DFT results

## CoNiB (Fmmm, No. 69)
LDA results
magnetic moment per atom: 0.13 μB/atom

## Co3PtNi2 (P3m1)
PBEsol results
magnetic moment per atom: 1.13 μB/atom

## Mg5TiAl2 (C222, No. 21)
HSE06 results
magnetic moment per atom: 0.26 μB/atom

## TiPtCu2 (P4/mmm, No. 123), cell parameters taken from HfPtCu2
HSE06 results
magnetic moment per atom: 0.42 μB/atom

## CrFeCoPb (F-43m)
MGGAC results
remark: doubtful: the cells may be in different spin or electronic states, so their differences needn't come from the stated change
magnetic moment per atom: 1.42 μB/atom

## CrCdAlF6 (P312, No. 149)
r2SCAN+SOC results
magnetic moment per atom: 0.33 μB/atom

## MnPd2PtO6 (Cmmm), +1.5% biaxial strain in the (001) plane
PBEsol results
magnetic moment per atom: 0.33 μB/atom

## Mn3HgTe4 (Pm)
PBEsol results
remark: not the ground state
magnetic moment per atom: 1.84 μB/atom

## TaMnRh2 (P4/mmm, No. 123)
BEEF-vdW results
magnetic moment per atom: 0.89 μB/atom

## α-NaFeO2 (R-3m)
LAK results
remark: not the ground state
magnetic moment per atom: 1.25 μB/atom
experiment: saturation moment per atom = 1.25 μB (in a saturating field, pulsed-field magnetization to 25 T)

## Fr2MoCuI6 (Fm-3m, No. 225), pressurized to 1 GPa
PBEsol+U results
remark: not the ground state
magnetic moment per atom: 0.30 μB/atom

## MgFe2O3 (C2/m, No. 12), pressurized to 3 GPa
r²SCAN results
remark: not the ground state
magnetic moment per atom: 0.00 μB/atom